Calculations on LaNbSe<sub>4</sub> (space group P2/c, No. 13) with DFT (r2SCAN) (remark: doubtful) yield a static permittivity of 24.3.

Calculations on cubic monocalcium silicate perovskite with AM05 yield a static permittivity of 21.7. In experiments on CaSiO3 (wollastonite, P-1), the static permittivity is 6.2.

With DFT (PBEsol), we obtain for Ca2Sn3O8 (space group C2/m) (-1% uniaxial strain along [010]) a static permittivity of 9.6.

With DFT (r2SCAN), we obtain for SrZnOTe (space group P63mc) a static permittivity of 10.9.

Calculations on AgAlSiTe<sub>4</sub> (space group I-4, No. 82) with DFT (PBEsol) yield a static permittivity of 12.6.

Calculations on cubic zinc telluride (applied [001]–[110] shear of +1.5%) with r²SCAN+D3(BJ)-ATM yield a static permittivity of 10.3. Measurements on unstrained ZnTe (cubic, F-43m) find a static permittivity of 10.4 (300 K).

With r²SCAN+D3(BJ)-ATM, we obtain for Cs<sub>2</sub>NaInH<sub>6</sub> (space group Fm-3m, No. 225) (at 3 GPa) a static permittivity of 8.3.

With r²SCAN+D3(BJ)-ATM, we obtain for Na<sub>2</sub>Li<sub>2</sub>CaP<sub>2</sub> (space group R-3m, No. 166) (same cell size and shape as Na<sub>2</sub>Li<sub>2</sub>SrP<sub>2</sub>) a static permittivity of 15.4.

Calculations on Cs<sub>2</sub>WO<sub>2</sub>S<sub>2</sub> (space group C2/c, No. 15) (-1.5% (001) biaxial strain) with DFT (r2SCAN) yield a static permittivity of 5.8.

With r²SCAN+D3(BJ), we obtain for CaZn2WO6 (space group R3) a static permittivity of 19.6.

With DFT (PBEsol), we obtain for Ga<sub>6</sub>P<sub>3</sub>As<sub>2</sub>Sb (space group P-4m2, No. 115) (remark: doubtful) a static permittivity of 15.1.

With DFT (PBEsol), we obtain for TaRuAs (space group F-43m, No. 216) (remark: doubtful) a static permittivity of 31.0.

With DFT (PBEsol), we obtain for SnPbSi<sub>2</sub>O<sub>8</sub> (space group Cmmm, No. 65) (remark: doubtful) a static permittivity of 15.8.

With DFT (PBEsol), we obtain for Na2CdSiSeTe3 (space group Cm) (remark: doubtful) a static permittivity of 11.2.

Calculations on Al<sub>4</sub>CN<sub>2</sub>O (space group I-42m, No. 121) with DFT (PBEsol) yield a static permittivity of 9.9.

With DFT (r2SCAN), we obtain for α-zinc pyrovanadate (+3% (001) biaxial strain) a static permittivity of 9.9. Experiment gives unstrained Zn2V2O7 (C2/c) a static permittivity of 9.67 (polycrystal, microwave dielectric measurement).